HSE06 predicts that a sheet of AlPN2 (-0.8% biaxial strain in its plane) has a calculated bandgap energy of 2.88 eV. PBE gives Cu2InAlO4 [P-3m1] (-1.6% biaxial strain in the (0001) plane) a conduction-band effective mass of 0.53 m_0. PET-OMAD-S (machine-learned potential) predicts that MgKAs [#129] (+3% biaxial strain parallel to (100), zero out-of-plane strain) has a lowest ω_opt(Γ) (< 0 if imaginary) of 88.28 cm-1. LAK gives Sn2FeNaO6 [#15] (+0.8% biaxial strain parallel to (001)) (remark: not the ground state) a net magnetization of 0.50 μ_B/atom. r²SCAN gives Fe2Co5 [I4/mmm] (-1.5% biaxial strain in the (001) plane, other dimensions held) a calculated bandgap energy of 0.00 eV. PBEsol gives anatase-type ZrO2 [I41/amd] (-2.25% uniaxial strain along [001]) an atomic volume of 14.1 A^3/atom. When unstrained ZrO2 (P21/c) is measured, the volume is 11.88 Å³/atom (diffraction). rev-vdW-DF2 gives ordered Si3.5Ge0.5C3 [#160] (under an applied pressure of 6 GPa) an average DOS within approximately ±0.4 eV of the Fermi level of 0.122 states/eV per atom. PET-OMat-S (machine-learned potential) predicts that Hg9Co2K [#191] (-2% strain applied along the [1-100] axis) has a ΔE vs. the undeformed cell of 0.828 meV per atom and a σ_uniaxial (tensile > 0) of -0.497 GPa. PBEsol+D3(BJ) predicts that AlN [F-43m] (remark: doubtful: it includes the strain energy of another functional's geometry) has a ΔHf of -1.48 eV atom⁻¹. As measured, AlN (P63mc) has a formation enthalpy of -76.5 kcal/mol, or -1.66 eV/atom (298 K). PET-OMat-S (machine-learned potential) gives Cd2Na4CS2 [#123] a lowest ω_opt(Γ) (< 0 if imaginary) of 35.98 cm-1. HSE06 gives Si6GeSn5 [#156] (-3% biaxial strain parallel to (0001), zero out-of-plane strain) a calculated bandgap energy of 0.00 eV. PET-OMat-S (machine-learned potential) gives NiPt2Fe [#65] a ΔHf of -0.19 eV atom⁻¹. PET-OMAD-S (machine-learned potential) gives GaAlNAs [R3m] an atomic volume of 16.5 A^3/atom. r²SCAN predicts that InAuLa [#189] has an average DOS within approximately ±0.2 eV of the Fermi level of 0.441 states/eV per atom. PET-OMat-S (machine-learned potential) predicts that ordered CdSe0.5Te0.5 [#156] (+3% biaxial strain parallel to (0001)) (remark: without LO-TO splitting) has a maximum zone-center phonon frequency (no LO-TO splitting) of 159 cm-1. PBEsol predicts that FeAsCl [#31] (under an applied pressure of 2.5 GPa) has a longest Cl–X distance (X = first-shell neighbor) of 2.380 Å and a ΔV/V0 of -2.456 %.